First-principles data

## PtAgCuAl3 [Pmm2], neutral antisite Pt on the Ag sublattice, 24-atom simulation cell
AM05 results
N(E) within ~0.4 eV of E_F: 0.393 states/eV per atom

## IrSF [P3m1]
r2SCAN+D3(BJ) results
formation energy: -1.01 eV atom⁻¹

## WGeAs [C2/m], neutral Ge interstitial, pure-element reservoirs, 36-atom supercell
SevenNet-l3i5+D3(BJ) (machine-learned potential) results
ΔE_f: 2.52 eV

## InGa2N2As [P3m1], (11-20) facet, 5.3 Å thick layer
r²SCAN results
CBM depth below vacuum: 4.48 eV

## Mn2FeB2 [P4/mbm], (101) facet, 6.4 Å thick layer
BEEF-vdW results
N(E) within ~0.2 eV of E_F: 0.767 states/eV per atom
spin polarization P close to the Fermi level: 21.82 %
largest local magnetic moment (spin contribution): 3.172 μB

## LaPt2Zn4 [P42/mnm], neutral antisite Pt on the Zn sublattice, 28-atom simulation cell
r²SCAN results
N(E) within ~0.4 eV of E_F: 0.373 states/eV per atom

## MgZnO2 [P-4m2], neutral antisite Zn on the Mg sublattice, 32-atom simulation cell
vdW-DF2 results
calculated max. energy gap near E_F: 1.780 eV
calculated energy separation between the highest filled and lowest empty states: 1.780 eV
lab value: MgZnO2 (alloy, P63mc): band gap 4.5 eV (film)

## WRh2Cu [I4/mmm], (100) facet, 3.9 Å thick layer
r²SCAN results
surface energy per unit area: 2.61 J m⁻²

## CoPt3 [I4/mmm], (100) facet, 7.6 Å thick layer
HSE results
calculated bandgap: 0.00 eV

## SrAu2AgZn2 [P-3m1], (10-10) facet, 3.9 Å thick layer
r2SCAN+SOC results
remark: doubtful
WF: 4.42 eV

## TiMo5Al2 [P-4m2], Zn replacing Al, Zn doping level: 12.5%
HSE results
N(E) within ~0.4 eV of E_F: 0.454 states/eV per atom

## MnRhTe, (110) thin film, thickness ≈ 11 Å, indices referred to the ordered cell, Fe substituted for the outermost Mn
GGA-PBEsol results
net magnetic moment μ: 1.32 μB per atom

## Mg2Cd3Zn3S8 [Pm], neutral vacancy on the Cd sublattice (site 2 of 3), pure-element reservoirs, 32-atom supercell
r2SCAN+SOC results
remark: doubtful: it includes the strain energy of another functional's geometry
ΔE_f: 4.58 eV

## Mo3WRh8 [Cm]
r²SCAN results
mean nearest-neighbour (NN) distance of molybdenum for a coordination number of 12: 2.717 Å
mean nearest-neighbour (NN) distance of tungsten for a coordination number of 12: 2.716 Å

## K3BP2 [C2/c], Se replacing P, 1/8 substitution
HSE results
calculated max. energy gap near E_F: 1.115 eV
calculated energy separation between the highest filled and lowest empty states: 0.887 eV
total magnetization of the cell: 1 μB
largest local magnetic moment (spin contribution): 0.215 μB

## Au3Cu5 [Cmmm]
r2SCAN+SOC results
N(E) within ~0.4 eV of E_F: 0.271 states/eV per atom